First-principles data

| Compound | Symmetry | Case | lab value | Method | Volume per atom [Å^3/atom] |
|---|---|---|---|---|---|
| CaTiAu₂Ge | I4̄m2, tetragonal | - | - | DFT-LDA | 19.1 |
| Al₄PAs₂Sb | P4̄m2, tetragonal | - | - | GGA-PBEsol | 23.7 |
| TiSi₃C₄ | R3m, rhombohedral | at 16 GPa | - | PET-MAD-S 1.6 (machine-learned potential) | 10.3 |
| AgCuHgGeSe₄ | I4̄, tetragonal | ε_biax = +1% in the (100) plane | - | N12 | 24.8 |
| InGaN₂ | R3m, rhombohedral | - | - | PET-OMat-S (machine-learned potential) | 13.9 |
| Zr₃Sb | Pmmn, orthorhombic | - | - | r²SCAN+D3(BJ) | 21.8 |
| Ca₂Bi₂O₇ | P1̄, triclinic | - | - | GGA-PBEsol | 15.9 |
| orthorhombic RuB₂ | - | ε_biax = -1% in the (100) plane | unstrained RuB2 (Pmmn): volume = 8.97 Å³/atom (diffraction) | vdW-DF3-opt1 | 8.8 |